{"formula": "cadmium tin phosphide (CdSnP2)", "sg": "Pna2_1", "xc": "r²SCAN", "atomic volume [Å³ per atom]": 25.5}
{"formula": "mercury tungsten selenide (HgW2Se4)", "sg": "P-3m1", "case": "(0001)-oriented surface", "xc": "r2SCAN+rVV10", "ionization potential [eV]": 4.71}
{"formula": "HfNbN", "sg": "P4/mmm", "case": "spin-orbit: if heavy", "xc": "Eliashberg theory (on r2SCAN's linear response, with PBEsol's spin-orbit correction)", "isotropic Eliashberg T_c (r2SCAN, SOC-corrected where applicable) [K]": 3.9, "T_c (anisotropic Eliashberg, r2SCAN, any SOC correction included) [K]": 4.3, "EPC constant λ (r2SCAN, SOC-corrected where applicable)": 0.65, "logarithmic moment ω_log of the Eliashberg spectral function at the r2SCAN level, after any spin-orbit correction [meV]": 17.5, "Sommerfeld coefficient γ (r2SCAN, SOC-corrected where applicable) [mJ/(mol K²)]": 5.45, "defect-free London length λ_L calculated with r2SCAN, including the spin-orbit correction if any [nm]": 57}
{"formula": "intermetallic Os3PtCu", "sg": "P-3m1", "xc": "r²SCAN", "theoretical density [g cm⁻³]": 19.84, "E_coh [eV atom⁻¹]": 6.77, "density of states at the Fermi level [per eV per atom]": 0.56}
{"formula": "TaWO2F4", "sg": "I4/m", "xc": "r2SCAN+U", "net spin moment [Bohr magnetons per atom]": 0.00}
{"formula": "La6O16", "sg": "C2/m", "xc": "r2SCAN+rVV10", "ΔH_f [eV atom⁻¹]": -2.56}
{"formula": "GaZnCd2Si2As5S", "sg": "P1", "xc": "HSEsol", "net spin moment [Bohr magnetons per atom]": 0.00}
{"formula": "gallium aluminum oxide (GaAlO3)", "sg": "Cc", "xc": "HSE06", "calculated band-gap energy [eV]": 5.17, "observed": "GaAlO3 (alloy, R-3c): band gap 6.45 eV (film, XPS energy-loss onset)"}